{"compound": "Ca2Rh", "space_group": "I4/mmm", "method": "DFT-HSE06", "atomic volume [Å^3/atom]": 27.3}
{"compound": "zinc molybdate (ZnMoO4)", "space_group": "C2/c", "method": "rVV10", "atomic volume [Å^3/atom]": 12.3, "experiment": "ZnMoO4 (P-1): volume = 14.27 Å³/atom (diffraction)"}
{"compound": "Ni4ZrSb", "space_group": "F-43m", "method": "DFT-PBEsol", "atomic volume [Å^3/atom]": 13.4}
{"compound": "Hf3O", "space_group": "R32", "method": "MACE-MPA-0 (machine-learned potential)", "atomic volume [Å^3/atom]": 17.2}
{"compound": "GaPd2Ti2Sb", "space_group": "Ama2", "method": "DFT-PBEsol", "remark": "doubtful: it relaxed to a cell whose proportions differ from the given one's by over 8%", "atomic volume [Å^3/atom]": 18.2}
{"compound": "CuSrCl4", "space_group": "I4/mcm", "method": "DFT-r2SCAN", "atomic volume [Å^3/atom]": 25.0}
{"compound": "La4GeAsSe2", "space_group": "Cmmm", "method": "DFT-r2SCAN", "atomic volume [Å^3/atom]": 29.4}
{"compound": "PtSnTiSe6", "space_group": "P312", "system": "under an applied pressure of 8 GPa", "method": "DFT (LDA)", "atomic volume [Å^3/atom]": 19.4}
{"compound": "SrCrMoO6", "space_group": "Cm", "method": "MACE-MPA-0 (machine-learned potential)", "atomic volume [Å^3/atom]": 17.6}
{"compound": "AlFe3Mn2S8", "space_group": "R-3m", "method": "HISS", "atomic volume [Å^3/atom]": 18.9}
{"compound": "bronze-phase titanium dioxide", "system": "-0.5% axial strain in the [100] direction", "method": "CHGNet 0.3.0 (machine-learned potential)", "atomic volume [Å^3/atom]": 12.2, "experiment": "unstrained TiO2 (P42/mnm): volume = 10.41 Å³/atom (diffraction)"}
{"compound": "TaSe2", "space_group": "R-3m", "system": "+1.6% biaxial strain in the (0001) plane", "method": "rev-vdW-DF2", "atomic volume [Å^3/atom]": 22.9, "experiment": "unstrained TaSe2 (P63/mmc): volume = 21.58 Å³/atom (diffraction)"}
{"compound": "SnGe", "space_group": "C2/m", "system": "under biaxial strain of -0.8% in the (001) plane", "method": "DFT-r2SCAN", "atomic volume [Å^3/atom]": 28.4}
{"compound": "BiScY2S6", "space_group": "C2/m", "method": "DFT-PBEsol", "atomic volume [Å^3/atom]": 21.7}
{"compound": "HgMgCd4Se4Te2", "space_group": "Pmm2", "method": "PET-OMat-S (machine-learned potential)", "atomic volume [Å^3/atom]": 31.7}
{"compound": "Zn2Hg2CdSe5", "space_group": "R3m", "method": "DFT-r2SCAN", "atomic volume [Å^3/atom]": 26.6}